Simulation summary

formula	space group	system	method	remark	result	experimental value
tetragonal double perovskite Sr2CdWO6	I4/m	pressure: 6 GPa	GGA-PBEsol	-	calculated minimum direct band gap 3.077 eV	-
tetragonal lead mercury sulfide PbHg3S4	I-42m	-	WC	doubtful	electron effective mass m* 1.01 m_0	-
orthorhombic intermetallic LaV2CoIr	Cmcm	in the unit cell of LaTi2CoIr	GGA-PBEsol	-	lowest optical-branch frequency at the BZ center (negative for an imaginary mode) 96.29 1/cm	-
NiAlP	F-43m	-	LDA	-	lowest optical-branch frequency at the BZ center (negative for an imaginary mode) 266.3 1/cm	-
tetragonal lead cadmium telluride Pb4CdTe5	I4/mmm	-	HSE	-	E_f -0.44 eV per atom	-
cubic aluminum vanadium oxide AlVO4	F-43m	-	SCAN	doubtful	orientationally averaged effective hole mass (harmonic average) 1.781 m_0	-
cubic intermetallic NbPt3	Pm-3m	+0.5% (001) biaxial strain	r²SCAN	-	lowest optical-branch frequency at the BZ center (negative for an imaginary mode) 97.54 1/cm	-
wurtzite InAs	P63mc	-	PBE0-1/3	-	calculated minimum direct band gap 1.464 eV	InAs (wurtzite, P63mc): band gap 0.44 eV (nanostructure, 300 K, polarized photocurrent spectroscopy)
tetragonal ordered HfIn0.5Ga0.5	P4/mmm	-	r²SCAN	-	volume 19.7 Å³ per atom	-
delafossite AgAlO2	R-3m	-	r²SCAN	-	length of lattice vector a 2.879 Å; unit-cell parameter c 18.38 Å; mass per unit volume 6.298 g/cm3; avg. NN distance rNN 1.965 Å; shortest O nearest-neighbour distance 1.917 Å; longest O–neighbour distance in the first coordination sphere 2.110 Å	a = 2.887, c = 18.316 Å (3-layer polytype, powder XRD)
tetragonal Sr2Mn2OTe2F2	I4/mmm	uniaxial strain ε = -0.5% along [110]	r²SCAN	-	volume 20.2 Å³ per atom	-
tetragonal intermetallic PdAuZn	I4mm	+1.5% (001) biaxial strain	MS-PBEl	-	volume 15.1 Å³ per atom	-
monoclinic bismuth gallium oxide BiGaO3	Cm	-1% (001) biaxial strain	AM05	-	calculated minimum direct band gap 2.808 eV	-
rhombohedral Si3Ge11	R3m	-	PET-OMAD-S (machine-learned potential)	-	lowest optical-branch frequency at the BZ center (negative for an imaginary mode) 36.11 1/cm; isotropic average of the lattice thermal conductivity tensor at 300 K 28.50 W/m·K; phonon thermal conductivity κph in the plane normal to c at 300 K 31.76 W/m·K; lattice contribution to the c-axis thermal conductivity at 300 K 21.98 W/m·K; average lattice thermal conductivity of the isotopically pure crystal at 300 K 31.82 W/m·K	-
monoclinic intermetallic NiCu2	C2/m	in the unit cell of PtCu2	SevenNet-0 (machine-learned potential)	without LO-TO splitting	highest optical phonon frequency at Γ 179 1/cm	-
cubic gold vanadium telluride Au3VTe4	P-43m	in the unit cell of Ag3VTe4	r²SCAN	-	calculated energy band gap 0.54 eV	-
tetragonal intermetallic Ti3NbZn2	P4/mmm	-	PET-OMat-S (machine-learned potential)	without LO-TO splitting	highest optical phonon frequency at Γ 248 1/cm	-
tetragonal lanthanum gold oxide La2AuO2	I4/mmm	-	GGA-PBEsol	-	(ρλ)_ab 16.49 10⁻¹⁶ Ω m²; ρλ along the c-axis 318.2 10⁻¹⁶ Ω m²; VRH Poisson's ratio 0.363	-
monoclinic Ni2GeO6	C2/m	-	mBEEF	-	calculated energy band gap 1.62 eV	-
hexagonal intermetallic PdIn	P6/mmm	-	r²SCAN	-	D(E) averaged from about 0.2 eV below to about 0.2 eV above EF 0.414 states/eV per atom; unscreened plasma energy averaged over polarisation directions 5.673 eV; ħω_p,ab 3.566 eV; Drude ħω_p (c-axis component) 8.433 eV; bulk resistivity × MFP, directional mean 13.67 10⁻¹⁶ Ω m²; (ρλ)_ab 26.80 10⁻¹⁶ Ω m²	-
Ba3AsCl3	Pm-3m	-	r²SCAN	-	lowest optical-branch frequency at the BZ center (negative for an imaginary mode) 46.52 1/cm	-
K2CdPbO4	I-42m	-	SevenNet-0 (machine-learned potential)	-	volume 20.6 Å³ per atom	-
tetragonal scandium gallium aluminum nitride ScGaAl2N4	P-42m	-	PET-MAD-S 1.6+D3(BJ) (machine-learned potential)	-	bulk modulus B 184 GPa	-
rhombohedral barium tin telluride BaSnTe2	R-3m	-	WC	-	calculated minimum direct band gap 1.206 eV	-
hexagonal intermetallic TaAu2	P6/mmm	-	HSE	-	lowest optical-branch frequency at the BZ center (negative for an imaginary mode) 44.10 1/cm	-
orthorhombic SnCGeSi5	Pmm2	+2.25% shear deformation between [001] and [010]	PET-MAD-S 1.6 (machine-learned potential)	without LO-TO splitting	highest optical phonon frequency at Γ 668 1/cm	-
tetragonal barium lanthanum ruthenium germanide BaLaRu2Ge2	P4mm	-	vdW-DF-C09	-	E_f -0.54 eV per atom	-
Ba4Ir2Pt2C3N	Fmmm	-	GGA-PBEsol	-	lowest optical-branch frequency at the BZ center (negative for an imaginary mode) 46.87 1/cm	-
monoclinic yttrium niobium selenide YNbSe4	C2/c	-1% (010) biaxial strain	TASK	-	calculated energy band gap 0.29 eV	-
Hg2Cd2SeTe3	Fmm2	-	evGW0@r²SCAN	-	calculated energy band gap 0.48 eV	-
orthorhombic intermetallic V4Pd	Fmmm	-	GGA-PBEsol	-	E_f -0.10 eV per atom	-
Hf2TaNb3N6	R32	-	r²SCAN-L	-	D(E) averaged from about 0.4 eV below to about 0.4 eV above EF 0.327 states/eV per atom	-